Computed values

optB88-vdW run on TaWMoP3 in Amm2, no. 38 finished: ΔEf = -0.62 eV/atom
vdW-DF-C09 run on PbSiP2 in R3m, no. 160 finished: ΔEf = 0.11 eV/atom
GGA-PBEsol run on TaNbMoP3 in P3m1, no. 156 finished: ΔEf = -0.94 eV/atom
GGA-PBE run on gamma-Si3N4 in Fd-3m finished: ΔEf = -1.09 eV/atom [measured: formation enthalpy -776 kJ/mol, or -1.149 eV/atom (powder, oxide melt drop solution calorimetry)]
PET-OMat-S (machine-learned potential) run on IrMoNi2Si4 in Pm, no. 6 finished: ΔEf = -0.40 eV/atom
GGA-PBEsol run on Ba2TiTaO6 in Fm-3m, no. 225 finished: ΔEf = -3.15 eV/atom
GGA-PBE run on Pb2SnS4 in Ama2, no. 40 finished: ΔEf = -0.44 eV/atom
PW91 run on Mg3ZnO4 in P-6m2 finished: ΔEf = -2.39 eV/atom
GGA-PBE run on HfPt2Se6 in P-3m1, no. 164 (remark: doubtful: it includes the strain energy of another functional's geometry) finished: ΔEf = -0.69 eV/atom
SevenNet-0 (machine-learned potential) run on NaAlTe2 in Amm2, no. 38 (remark: doubtful: it includes the strain energy of another functional's geometry) finished: ΔEf = -0.47 eV/atom
PET-OMat-S (machine-learned potential) run on TiNbNi4Al2 in P4/mmm finished: ΔEf = -0.53 eV/atom
SevenNet-l3i5 (machine-learned potential) run on D023 MnPd3 finished: ΔEf = -0.24 eV/atom